optB86b-vdW run on CaCu5-type Ni5La finished: local spin moment on Ni = 0.35 μB
LAK run on cubic TiBaO3 finished: unit cell dimension a = 4.029 angstrom [measured: a = 4.009 Å (cubic, cubic phase, stable above 130 C)]
DFT-HSE06 run on M-fergusonite NbSmO4 finished: mean atomic volume = 12.9 Å3/atom
r2SCAN+D3 run on chalcopyrite GaAgSe2 (#122) finished: C33 = 68.3 GPa, C44 = 16.7 GPa, C66 = 27.0 GPa [measured: C33 = 70.7 GPa (inelastic neutron scattering), C44 = 21.2 GPa (inelastic neutron scattering), C66 = 24.7 GPa (inelastic neutron scattering)]
PBE0 run on δ-Y2S3 finished: mean atomic volume = 23.8 Å3/atom [measured: volume = 23.57 Å³/atom (293 K, diffraction)]
PET-OMat (a learned potential that was trained on PBE), at its own relaxed structure and not DFT's run on TaCl4 (C2/m) finished: formation enthalpy = -1.30 eV per atom [measured: formation enthalpy = -705 kJ/mol (monoclinic, 298 K)]
DFT (LDA) run on spinel Co2ZnO4 finished: mean atomic volume = 9.0 Å3/atom
DFT-HSE06 run on BiTl2P2S7 (#15) finished: computed band gap = 2.98 eV
r2SCAN0 run on B2 CoZr (#221) finished: net magnetic moment μ = 0.48 μB/atom
vdW-DF3-opt2 run on xenotime ErPO4 finished: mean atomic volume = 11.7 Å3/atom [measured: volume = 11.73 Å³/atom (diffraction)]
LAK run on Yb (#225) finished: unit cell dimension a = 5.281 angstrom [measured: a = 5.46 Å (fcc, 298 K)]
r2SCAN0 run on HgBaS2 (#26) finished: computed direct gap Eg^dir = 2.90 eV
PET-OMATPES (a learned potential that was trained on r2SCAN), at its own relaxed structure and not DFT's run on Heusler TiCo2Si finished: formation enthalpy = -0.70 eV per atom [measured: formation enthalpy = -245 kJ/mol (give or take 0.018, at 298 K, by direct synthesis calorimetry)]
vdW-DF-cx run on MnPS3 (C2/m) finished: unit cell dimension a = 5.976 angstrom, b lattice parameter = 10.364 angstrom, c-axis lattice parameter = 6.695 angstrom, β = 107.07 deg [measured: a = 6.078, b = 10.533, c = 6.789 Å (monoclinic layered, single crystal, single-crystal XRD, on the paper's own axes)]
DFT-r2SCAN run on alpha-Mo3Bi2O12 finished: unit cell dimension a = 7.709 angstrom, b lattice parameter = 11.463 angstrom, c-axis lattice parameter = 11.951 angstrom, β = 114.61 deg
DFT-PBE run on Eu (#229) finished: longitudinal velocity of sound = 2.08 km s⁻¹, shear sound velocity = 1.20 km s⁻¹, T_Debye = 106 K [measured: Eu (bcc, Im-3m): Debye temperature = 127 K (0 K)]
B3LYP run on KF (Fm-3m), on the r2SCAN structure finished: computed band gap = 8.48 eV [measured: band gap = 11.0 eV (rock-salt, approximate)]
HSE06+D3 run on Cu3SbSe3 (#62) finished: mean atomic volume = 19.6 Å3/atom [measured: volume = 20.70 Å³/atom (diffraction)]
HSEsol run on ZrTe3O8 (#206) finished: high-frequency relative permittivity = 4.13
revPBE+D3 run on cubic Laves phase Al2La (#227) finished: C33 = 154 GPa, C44 = 46.8 GPa, C66 = 46.8 GPa
DFT-PBE run on gamma′-Fe4N finished: formation enthalpy = -0.03 eV per atom [measured: formation enthalpy = -10.8 kJ/mol (298 K)]
revPBE run on scheelite-type WCaO4 (remark: the highest of several in any direction) finished: longitudinal optical phonon frequency at the Γ point = 862 cm-1
vdW-DF2 run on shandite-type Sn2Co3S2 finished: local spin moment on Co = 0.38 μB [measured: ordered moment = 0.28 μB (for Co, roughly, at 8 K, by neutron diffraction, on co-aligned single crystals)]
DFT-PBE run on HoFeO3 (Pnma) finished: formation enthalpy = -2.43 eV per atom [measured: formation enthalpy = -1364 kJ/mol, or -2.828 eV/atom (298.15 K, solid-state electrochemical cells and DSC)]